{"compound": "AlAsO4", "space_group": "F-43m", "method": "PET-MAD-S 1.6 (machine-learned potential)", "remark": "without LO-TO splitting", "top zone-centre optical mode [1/cm]": 1106}
{"compound": "ordered PbS0.25Se0.75", "space_group": "P4/mmm", "method": "DFT-PBEsol", "formation energy [eV per atom]": -0.5}
{"compound": "FrCdICl2", "space_group": "P4/mmm", "method": "optPBE-vdW", "formation energy [eV per atom]": -1.5}
{"compound": "RbKBaSrBr6", "space_group": "R3", "system": "on the lattice of RbKBaSrI6", "method": "DFT-PBEsol", "calculated minimum direct band gap [eV]": 4.140}
{"compound": "CaZrO3", "space_group": "R3c", "method": "rigid-ion Morse (force field)", "V/N [Å³ per atom]": 13, "measured": "CaZrO3 (Pm-3m): volume 12.99 Å³/atom (diffraction)"}
{"compound": "AgZrTa", "space_group": "Cmme", "method": "HSE12", "calculated Eg [eV]": 0.0}
{"compound": "KMgN3O6", "space_group": "R3", "method": "DFT (r2SCAN)", "mass density [g/cm³]": 2.530, "average nearest-neighbor distance [Å]": 1.481, "cell parameter a [Å]": 7.277, "unit-cell edge length c [Å]": 8.646, "average distance from the K site to its 12 nearest neighbors [Å]": 2.966}
{"compound": "Co2Fe7", "space_group": "P-31m", "method": "hybrid DFT (HSE06)", "remark": "doubtful: the cells may be in different spin or electronic states, so their differences needn't come from the stated change", "min. optical phonon freq. at Γ (imag. as negative) [1/cm]": 131.6}
{"compound": "Rb2PdF2Cl2", "space_group": "Pmm2", "method": "GW (G₀W₀@PBEsol)", "calculated Eg [eV]": 4.2}
{"compound": "Cd2SnO4", "space_group": "Pbam", "system": "-2.4% biaxial strain in the (100) plane", "method": "hybrid DFT (HSE06)", "calculated minimum direct band gap [eV]": 2.196, "strain-induced change in total energy [meV per atom]": 11.75, "avg. in-plane stress (+ = tension) [GPa]": -6.374}
{"compound": "beta-BeO", "system": "under uniaxial strain of -2% in the [110] direction", "method": "DFT-PBEsol", "V/N [Å³ per atom]": 7, "measured": "unstrained BeO (P42/mnm): volume 6.97 Å³/atom (diffraction)"}
{"compound": "Ga3Bi3Te4Se2", "space_group": "P-1", "method": "PET-OMAD-S (machine-learned potential)", "min. optical phonon freq. at Γ (imag. as negative) [1/cm]": 33.85}
{"compound": "TaZrN2", "space_group": "P-62m", "method": "DFT (LDA)", "calculated Eg [eV]": 0.0}
{"compound": "VWRhPt", "space_group": "Pmmm", "method": "revTPSS", "V/N [Å³ per atom]": 14}
{"compound": "VSnS2Se2", "space_group": "P-3m1", "method": "rVV10", "formation energy [eV per atom]": -0.5}
{"compound": "La2Pd2PBiO2", "space_group": "P4mm", "system": "at 2.5 GPa", "method": "DFT (r2SCAN)", "min. optical phonon freq. at Γ (imag. as negative) [1/cm]": 48.06}